- Sc<sub>6</sub>In<sub>2</sub>CN in P4/mmm: SevenNet-0 (machine-learned potential) shear modulus (Hill average) 42.93 GPa, Young's modulus (Hill average) 112.3 GPa, elastic constant C11 187.6 GPa, elastic constant C12 55.62 GPa, elastic constant C13 54.56 GPa, elastic constant C33 173.9 GPa
- C<sub>6</sub>H<sub>6</sub>BFO<sub>2</sub> in P2<sub>1</sub>/c, +1% biaxial strain parallel to (010): rVV10 calculated smallest direct gap 3.749 eV
- MnGa2S4 in P-3m1: r2SCAN+rVV10 (remark: not the ground state) bulk modulus 43 GPa
- UBi2O6 in P-3m1, +1.5% biaxial strain in the (0001) plane: PBEsol+SOC energy relative to the unstrained cell 4.558 meV/atom, mean in-plane stress, positive in tension 3.479 GPa
- Ac<sub>2</sub>SeH<sub>4</sub> in R-3m: DFT-PBEsol formation energy -1.0 eV per atom
- TiCo<sub>7</sub> in Fm-3m: TPSS (remark: doubtful) magnetic moment 1.2 μB per atom
- RuIrNi<sub>2</sub>Cu<sub>8</sub> in I4/mmm: MACE-MPA-0 (machine-learned potential) elastic constant C44 99.00 GPa, Poisson's ratio (Hill average) 0.340, longitudinal speed of sound in a polycrystal 4.777 km/s, transverse speed of sound in a polycrystal 2.353 km/s, elastic Debye temperature 341.4 K
- TiNbCo3Al3 in Pmm2: PET-OMat-S (machine-learned potential) lowest optical phonon at the zone centre (negative if imaginary) 31.86 cm⁻¹
- AuBiCo6In4 in P3m1: DFT-PBEsol density of states within about 0.4 eV of the Fermi level 1.115 states/eV per atom, spin polarisation near the Fermi level -53.46 %, largest spin moment on one atom 1.776 μB
- TiMoS<sub>2</sub>Te<sub>2</sub> in P-6m2: PET-MAD-S 1.6 (machine-learned potential) (remark: doubtful: it includes the strain energy of another functional's geometry) formation energy -0.7 eV per atom
- AlB2-type MgB2 in P6/mmm: DFT-HSE06 (remark: doubtful: it includes the strain energy of another functional's geometry) formation energy -0.1 eV per atom; vs observed: formation enthalpy = -55.66 kJ/mol (calorimetry)
- Ti<sub>4</sub>CoNi<sub>3</sub>Si<sub>4</sub> in Pm, ε_[010] = -4.5%, uniaxial: r2SCAN+rVV10 calculated band gap 0.0 eV